- WZr3Si4 (space group Pm): PET-MAD-S 1.6 (machine-learned potential) G_VRH 89.42 GPa, Hill-averaged Young's modulus 225.7 GPa
- VTiCr4C4 (space group #12): PET-OMat-S (machine-learned potential) G_VRH 50.67 GPa, Hill-averaged Young's modulus 140.3 GPa
- MoCrN2 (space group #9): SevenNet-l3i5 (machine-learned potential) G_VRH 149.3 GPa, Hill-averaged Young's modulus 386.4 GPa, Poisson's ratio νH in the Hill approximation 0.293, longitudinal acoustic velocity (polycrystalline average) 8.028 km/s, polycrystalline transverse sound velocity 4.340 km/s, elastic Debye temperature θD 687.9 K
- HfZrSn2O6 (space group #160): MACE-MPA-0 (machine-learned potential) G_VRH 45.59 GPa, Hill-averaged Young's modulus 120.9 GPa, elastic constant C11 213.3 GPa, elastic constant C12 108.0 GPa, elastic constant C13 71.27 GPa, elastic constant C33 146.8 GPa
- WMo7 (space group P2/m): EAM (force field) G_VRH 128.9 GPa, Hill-averaged Young's modulus 334.5 GPa
- ordered In1.5Al0.5O3 (space group #146): SevenNet-0 (machine-learned potential) G_VRH 64.18 GPa, Hill-averaged Young's modulus 169.8 GPa, elastic constant C11 278.1 GPa, elastic constant C12 141.5 GPa, elastic constant C13 103.8 GPa, elastic constant C33 212.4 GPa
- NiCoLa2S6 (space group #148): MACE-MPA-0 (machine-learned potential) G_VRH 21.19 GPa, Hill-averaged Young's modulus 59.26 GPa, elastic constant C11 131.7 GPa, elastic constant C12 98.38 GPa, elastic constant C13 72.35 GPa, elastic constant C33 128.9 GPa
- AgCo (space group P-6m2): PET-OMat-S (machine-learned potential) G_VRH 43.21 GPa, Hill-averaged Young's modulus 116.2 GPa, elastic constant C11 205.7 GPa, elastic constant C12 119.2 GPa, elastic constant C13 69.20 GPa, elastic constant C33 203.1 GPa
- Cr2TaNbN2 (space group #99): PET-OMat-S (machine-learned potential) G_VRH 149.8 GPa, Hill-averaged Young's modulus 384.2 GPa, elastic constant C11 508.4 GPa, elastic constant C12 284.0 GPa, elastic constant C13 149.0 GPa, elastic constant C33 492.0 GPa
- ordered Ga0.5Al0.5N (space group #123): DFT (PBEsol) G_VRH 182.7 GPa, Hill-averaged Young's modulus 440.1 GPa, elastic constant C11 543.8 GPa, elastic constant C12 27.28 GPa, elastic constant C13 174.2 GPa
- AlGaInAs3 (space group #156): DFT-LDA G_VRH 36.74 GPa, Hill-averaged Young's modulus 93.34 GPa, elastic constant C11 122.8 GPa, elastic constant C12 43.39 GPa, elastic constant C13 35.78 GPa, elastic constant C33 134.4 GPa
- Sn2GaHgO6 (space group #146): SevenNet-0 (machine-learned potential) G_VRH 41.94 GPa, Hill-averaged Young's modulus 112.3 GPa, elastic constant C11 224.7 GPa, elastic constant C12 120.2 GPa, elastic constant C13 73.49 GPa, elastic constant C33 130.0 GPa
- NiTi4P (space group #124): PET-OMat-S (machine-learned potential) G_VRH 54.98 GPa, Hill-averaged Young's modulus 146.1 GPa, elastic constant C11 214.3 GPa, elastic constant C12 138.1 GPa, elastic constant C13 84.61 GPa, elastic constant C33 238.9 GPa
- SiGe (space group Cm): DFT (PBEsol) G_VRH 55.23 GPa, Hill-averaged Young's modulus 135.1 GPa
- NaF (space group #194): DFT (PBEsol) G_VRH 13.20 GPa, Hill-averaged Young's modulus 35.54 GPa, energy difference ΔE vs. the rock salt (B1) structure 46.92 meV/atom, Poisson's ratio νH in the Hill approximation 0.346 [measured: NaF (Fm-3m): shear modulus 31.4 GPa, Poisson's ratio 0.24 (single crystal, 300 K, isotropic average of handbook single-crystal elastic constants); NaF (cubic, Fm-3m): Young's modulus 77 GPa (293 K, polycrystal average from single-crystal data)]
- CdMn5Te (space group #123): MACE-MPA-0 (machine-learned potential) G_VRH 21.09 GPa, Hill-averaged Young's modulus 57.05 GPa, elastic constant C11 71.33 GPa, elastic constant C12 69.26 GPa, elastic constant C13 48.51 GPa, elastic constant C33 104.9 GPa
- MnFeGe2 (space group P6/mmm): PET-OMat-S (machine-learned potential) G_VRH 82.94 GPa, Hill-averaged Young's modulus 205.4 GPa, elastic constant C11 257.0 GPa, elastic constant C12 95.69 GPa, elastic constant C13 54.80 GPa, elastic constant C33 255.4 GPa
- PbSe (space group #225), 4 GPa: r2SCAN meta-GGA G_VRH 33.54 GPa, Hill-averaged Young's modulus 86.50 GPa, elastic constant C11 172.7 GPa, elastic constant C12 16.45 GPa, elastic constant C44 17.47 GPa [measured: PbSe (Fm-3m) at ambient pressure: shear modulus 26.2 GPa (isotropic average of measured elastic constants), C44 15.9 GPa (300 K); PbSe (clausthalite, Fm-3m) at ambient pressure: Young's modulus 66.9 GPa; PbSe (cubic, Fm-3m) at ambient pressure: C11 124 GPa; PbSe (rock salt, Fm-3m) at ambient pressure: C12 19.3 GPa (298 K)]
- wurtzite ZnTe (space group P63mc): MACE-MPA-0 (machine-learned potential) G_VRH 20.79 GPa, Hill-averaged Young's modulus 54.32 GPa, elastic constant C11 76.65 GPa, elastic constant C12 36.85 GPa, elastic constant C13 26.38 GPa, elastic constant C33 88.07 GPa [measured: ZnTe (F-43m): shear modulus 23.5 GPa, Young's modulus 61.1 GPa]
- Te2Ta2S9 (space group #43): MACE-MPA-0+D3(BJ) (machine-learned potential) G_VRH 9.79 GPa, Hill-averaged Young's modulus 26.25 GPa, Poisson's ratio νH in the Hill approximation 0.340, longitudinal acoustic velocity (polycrystalline average) 2.843 km/s, polycrystalline transverse sound velocity 1.399 km/s, elastic Debye temperature θD 164.2 K
- Co (space group #229): EAM (force field) (remark: doubtful: the cell is unstable against strain in DFT) G_VRH 55.39 GPa, Hill-averaged Young's modulus 152.3 GPa, elastic constant C11 217.4 GPa, elastic constant C12 195.8 GPa, elastic constant C44 137.1 GPa [measured: Co (P63/mmc): Young's modulus 203 GPa (polycrystal, 298 K); Co (hcp (A3), P63/mmc): shear modulus 79.92 GPa]
- pyrite-type IrO2: SevenNet-0 (machine-learned potential) G_VRH 97.12 GPa, Hill-averaged Young's modulus 260.9 GPa, elastic constant C11 398.7 GPa, elastic constant C12 216.1 GPa, elastic constant C44 101.2 GPa, Poisson's ratio νH in the Hill approximation 0.343
- fluorite TiO2: SevenNet-l3i5 (machine-learned potential) G_VRH 64.26 GPa, Hill-averaged Young's modulus 177.8 GPa, elastic constant C11 541.0 GPa, elastic constant C12 112.3 GPa, elastic constant C44 19.71 GPa, Poisson's ratio νH in the Hill approximation 0.384 [measured: TiO2 (phase not stated): Young's modulus 289.4 GPa (single crystal); TiO2 (rutile, P42/mnm): shear modulus 112.44 GPa (single crystal, 298 K, Hill average from single-crystal constants, ultrasonic pulse); TiO2 (tetragonal): Poisson's ratio 0.268 (polycrystal, 293 K)]
- ZrMoN2 (space group #187): PET-OMAD-S (machine-learned potential) G_VRH 119.5 GPa, Hill-averaged Young's modulus 313.3 GPa, elastic constant C11 421.3 GPa, elastic constant C12 195.1 GPa, elastic constant C13 207.4 GPa, elastic constant C33 429.3 GPa